DFT results

[r²SCAN+rVV10, harmonic] TaMoTe4 [Pmn21]: softest optical mode frequency at the Γ point (r2SCAN, negative for an unstable mode) = 11 1/cm, max. phonon frequency at q = 0 (r2SCAN, without NAC) = 257 1/cm, min. cell-doubling phonon freq. (r2SCAN, imaginary as negative) = 7 1/cm, largest imaginary phonon frequency (r2SCAN, given as negative, 0 if none) = 0 1/cm, ω_max (r2SCAN) = 257 1/cm, avg. phonon freq. (DFT, r2SCAN) = 137 1/cm
[r²SCAN, harmonic] TiPN3 [C2/c]: softest optical mode frequency at the Γ point (r2SCAN, negative for an unstable mode) = -65 1/cm, max. phonon frequency at q = 0 (r2SCAN, without NAC) = 1022 1/cm, min. cell-doubling phonon freq. (r2SCAN, imaginary as negative) = -74 1/cm, largest imaginary phonon frequency (r2SCAN, given as negative, 0 if none) = -74 1/cm, ω_max (r2SCAN) = 1096 1/cm
[r²SCAN, harmonic] monoclinic SrPbO2 [C2/c]: softest optical mode frequency at the Γ point (r2SCAN, negative for an unstable mode) = 53 1/cm, max. phonon frequency at q = 0 (r2SCAN, without NAC) = 380 1/cm, min. cell-doubling phonon freq. (r2SCAN, imaginary as negative) = -22 1/cm, largest imaginary phonon frequency (r2SCAN, given as negative, 0 if none) = -22 1/cm, ω_max (r2SCAN) = 500 1/cm
[r²SCAN+rVV10, harmonic] Sc3MgAu4 [R-3m]: softest optical mode frequency at the Γ point (r2SCAN, negative for an unstable mode) = 46 1/cm, max. phonon frequency at q = 0 (r2SCAN, without NAC) = 244 1/cm, min. cell-doubling phonon freq. (r2SCAN, imaginary as negative) = 30 1/cm, largest imaginary phonon frequency (r2SCAN, given as negative, 0 if none) = 0 1/cm, ω_max (r2SCAN) = 267 1/cm, avg. phonon freq. (DFT, r2SCAN) = 131 1/cm
[r²SCAN+rVV10, harmonic] Tb5GeTe4 [C2/m], element: Te: softest optical mode frequency at the Γ point (r2SCAN, negative for an unstable mode) = 57 1/cm, max. phonon frequency at q = 0 (r2SCAN, without NAC) = 206 1/cm, min. cell-doubling phonon freq. (r2SCAN, imaginary as negative) = 35 1/cm, largest imaginary phonon frequency (r2SCAN, given as negative, 0 if none) = 0 1/cm, ω_max (r2SCAN) = 206 1/cm, avg. phonon freq. (DFT, r2SCAN) = 111 1/cm
[r²SCAN, harmonic] CTGS (CTGS): softest optical mode frequency at the Γ point (r2SCAN, negative for an unstable mode) = 46 1/cm, max. phonon frequency at q = 0 (r2SCAN, without NAC) = 998 1/cm, min. cell-doubling phonon freq. (r2SCAN, imaginary as negative) = 36 1/cm, largest imaginary phonon frequency (r2SCAN, given as negative, 0 if none) = 0 1/cm, ω_max (r2SCAN) = 1041 1/cm, avg. phonon freq. (DFT, r2SCAN) = 407 1/cm
[r²SCAN, harmonic] hexagonal Pt2InBi [P-6m2]: softest optical mode frequency at the Γ point (r2SCAN, negative for an unstable mode) = 80 1/cm, max. phonon frequency at q = 0 (r2SCAN, without NAC) = 171 1/cm, min. cell-doubling phonon freq. (r2SCAN, imaginary as negative) = 42 1/cm, largest imaginary phonon frequency (r2SCAN, given as negative, 0 if none) = 0 1/cm, ω_max (r2SCAN) = 183 1/cm, avg. phonon freq. (DFT, r2SCAN) = 102 1/cm
[r²SCAN, harmonic] Ti3GaC2 MAX phase, element: Ga: softest optical mode frequency at the Γ point (r2SCAN, negative for an unstable mode) = 77 1/cm, max. phonon frequency at q = 0 (r2SCAN, without NAC) = 671 1/cm, min. cell-doubling phonon freq. (r2SCAN, imaginary as negative) = 44 1/cm, largest imaginary phonon frequency (r2SCAN, given as negative, 0 if none) = 0 1/cm, ω_max (r2SCAN) = 705 1/cm, avg. phonon freq. (DFT, r2SCAN) = 371 1/cm
[r²SCAN, harmonic] tetragonal ScMg2Sn [P4/mmm]: softest optical mode frequency at the Γ point (r2SCAN, negative for an unstable mode) = 143 1/cm, max. phonon frequency at q = 0 (r2SCAN, without NAC) = 275 1/cm, min. cell-doubling phonon freq. (r2SCAN, imaginary as negative) = 87 1/cm, largest imaginary phonon frequency (r2SCAN, given as negative, 0 if none) = 0 1/cm, ω_max (r2SCAN) = 300 1/cm, avg. phonon freq. (DFT, r2SCAN) = 178 1/cm
[r²SCAN, harmonic] La3Ta2N6 [I4/mmm]: softest optical mode frequency at the Γ point (r2SCAN, negative for an unstable mode) = 74 1/cm, max. phonon frequency at q = 0 (r2SCAN, without NAC) = 712 1/cm, min. cell-doubling phonon freq. (r2SCAN, imaginary as negative) = 46 1/cm, largest imaginary phonon frequency (r2SCAN, given as negative, 0 if none) = 0 1/cm, ω_max (r2SCAN) = 889 1/cm, avg. phonon freq. (DFT, r2SCAN) = 303 1/cm
[harmonic phonons (r²SCAN, with PBEsol's Born charges)] monoclinic BaGdCl5 [C2/c]: softest optical mode frequency at the Γ point (r2SCAN, negative for an unstable mode) = 23 1/cm, max. phonon frequency at q = 0 (r2SCAN, without NAC) = 261 1/cm, min. cell-doubling phonon freq. (r2SCAN, imaginary as negative) = 8 1/cm, largest imaginary phonon frequency (r2SCAN, given as negative, 0 if none) = 0 1/cm, ω_max (r2SCAN) = 280 1/cm, avg. phonon freq. (DFT, r2SCAN) = 141 1/cm
[r²SCAN, harmonic] rhombohedral Cu4Zn3Ga2 [R-3m]: softest optical mode frequency at the Γ point (r2SCAN, negative for an unstable mode) = 61 1/cm, max. phonon frequency at q = 0 (r2SCAN, without NAC) = 237 1/cm, min. cell-doubling phonon freq. (r2SCAN, imaginary as negative) = 32 1/cm, largest imaginary phonon frequency (r2SCAN, given as negative, 0 if none) = 0 1/cm, ω_max (r2SCAN) = 251 1/cm, avg. phonon freq. (DFT, r2SCAN) = 147 1/cm
[r²SCAN, harmonic] orthorhombic CaCuGa4 [Cmcm], element: Ga: softest optical mode frequency at the Γ point (r2SCAN, negative for an unstable mode) = 58 1/cm, max. phonon frequency at q = 0 (r2SCAN, without NAC) = 241 1/cm, min. cell-doubling phonon freq. (r2SCAN, imaginary as negative) = 39 1/cm, largest imaginary phonon frequency (r2SCAN, given as negative, 0 if none) = 0 1/cm, ω_max (r2SCAN) = 249 1/cm, avg. phonon freq. (DFT, r2SCAN) = 138 1/cm
[r²SCAN+rVV10, harmonic] wolframite-type InVO4 [P2/c]: softest optical mode frequency at the Γ point (r2SCAN, negative for an unstable mode) = 88 1/cm, max. phonon frequency at q = 0 (r2SCAN, without NAC) = 834 1/cm, min. cell-doubling phonon freq. (r2SCAN, imaginary as negative) = -28 1/cm, largest imaginary phonon frequency (r2SCAN, given as negative, 0 if none) = -28 1/cm, ω_max (r2SCAN) = 883 1/cm [lab value: InVO4 (Cmcm): highest zone-centre phonon = 918 cm⁻¹ (Raman)]
[r²SCAN, harmonic] monoclinic Al2Te4O11 [P2_1/c]: softest optical mode frequency at the Γ point (r2SCAN, negative for an unstable mode) = -38 1/cm, max. phonon frequency at q = 0 (r2SCAN, without NAC) = 842 1/cm, min. cell-doubling phonon freq. (r2SCAN, imaginary as negative) = -39 1/cm, largest imaginary phonon frequency (r2SCAN, given as negative, 0 if none) = -39 1/cm, ω_max (r2SCAN) = 860 1/cm
[r²SCAN+rVV10, harmonic] rhombohedral Tl2BaO2 [R-3m]: softest optical mode frequency at the Γ point (r2SCAN, negative for an unstable mode) = 34 1/cm, max. phonon frequency at q = 0 (r2SCAN, without NAC) = 401 1/cm, min. cell-doubling phonon freq. (r2SCAN, imaginary as negative) = 20 1/cm, largest imaginary phonon frequency (r2SCAN, given as negative, 0 if none) = 0 1/cm, ω_max (r2SCAN) = 409 1/cm, avg. phonon freq. (DFT, r2SCAN) = 141 1/cm
[r²SCAN, harmonic] tetragonal AgCu2TaS4 [P-42m]: softest optical mode frequency at the Γ point (r2SCAN, negative for an unstable mode) = 55 1/cm, max. phonon frequency at q = 0 (r2SCAN, without NAC) = 414 1/cm, min. cell-doubling phonon freq. (r2SCAN, imaginary as negative) = 26 1/cm, largest imaginary phonon frequency (r2SCAN, given as negative, 0 if none) = 0 1/cm, ω_max (r2SCAN) = 414 1/cm, avg. phonon freq. (DFT, r2SCAN) = 198 1/cm
[r²SCAN, harmonic] orthorhombic BaGe2O5 (barium digermanate) [Cmce]: softest optical mode frequency at the Γ point (r2SCAN, negative for an unstable mode) = 46 1/cm, max. phonon frequency at q = 0 (r2SCAN, without NAC) = 890 1/cm, min. cell-doubling phonon freq. (r2SCAN, imaginary as negative) = 28 1/cm, largest imaginary phonon frequency (r2SCAN, given as negative, 0 if none) = 0 1/cm, ω_max (r2SCAN) = 890 1/cm, avg. phonon freq. (DFT, r2SCAN) = 377 1/cm
[r²SCAN+rVV10, harmonic] monoclinic Ge3As2P [C2/m]: softest optical mode frequency at the Γ point (r2SCAN, negative for an unstable mode) = 61 1/cm, max. phonon frequency at q = 0 (r2SCAN, without NAC) = 370 1/cm, min. cell-doubling phonon freq. (r2SCAN, imaginary as negative) = 22 1/cm, largest imaginary phonon frequency (r2SCAN, given as negative, 0 if none) = 0 1/cm, ω_max (r2SCAN) = 374 1/cm, avg. phonon freq. (DFT, r2SCAN) = 199 1/cm
[r²SCAN, harmonic] tetragonal Ag2CuAsSe4 [I-4]: softest optical mode frequency at the Γ point (r2SCAN, negative for an unstable mode) = -3 1/cm, max. phonon frequency at q = 0 (r2SCAN, without NAC) = 243 1/cm, min. cell-doubling phonon freq. (r2SCAN, imaginary as negative) = 20 1/cm, ω_max (r2SCAN) = 251 1/cm
[r²SCAN, harmonic] orthorhombic KTb2CuTe4 [Cmcm]: softest optical mode frequency at the Γ point (r2SCAN, negative for an unstable mode) = 13 1/cm, max. phonon frequency at q = 0 (r2SCAN, without NAC) = 161 1/cm, min. cell-doubling phonon freq. (r2SCAN, imaginary as negative) = 13 1/cm, largest imaginary phonon frequency (r2SCAN, given as negative, 0 if none) = 0 1/cm, ω_max (r2SCAN) = 169 1/cm, avg. phonon freq. (DFT, r2SCAN) = 99 1/cm
[r²SCAN, harmonic] MgHgO2 [R-3m]: softest optical mode frequency at the Γ point (r2SCAN, negative for an unstable mode) = 135 1/cm, max. phonon frequency at q = 0 (r2SCAN, without NAC) = 682 1/cm, min. cell-doubling phonon freq. (r2SCAN, imaginary as negative) = 22 1/cm, largest imaginary phonon frequency (r2SCAN, given as negative, 0 if none) = 0 1/cm, ω_max (r2SCAN) = 754 1/cm, avg. phonon freq. (DFT, r2SCAN) = 320 1/cm
[r²SCAN, harmonic] cubic ScB12 (scandium dodecaboride) [Fm-3m], element: Sc: softest optical mode frequency at the Γ point (r2SCAN, negative for an unstable mode) = -57 1/cm, max. phonon frequency at q = 0 (r2SCAN, without NAC) = 1108 1/cm, min. cell-doubling phonon freq. (r2SCAN, imaginary as negative) = 123 1/cm, largest imaginary phonon frequency (r2SCAN, given as negative, 0 if none) = -57 1/cm, ω_max (r2SCAN) = 1108 1/cm
[r²SCAN, harmonic] orthorhombic LaRh3Sb2 [Pnma], element: Sb: softest optical mode frequency at the Γ point (r2SCAN, negative for an unstable mode) = 28 1/cm, max. phonon frequency at q = 0 (r2SCAN, without NAC) = 236 1/cm, min. cell-doubling phonon freq. (r2SCAN, imaginary as negative) = 16 1/cm, largest imaginary phonon frequency (r2SCAN, given as negative, 0 if none) = 0 1/cm, ω_max (r2SCAN) = 236 1/cm, avg. phonon freq. (DFT, r2SCAN) = 125 1/cm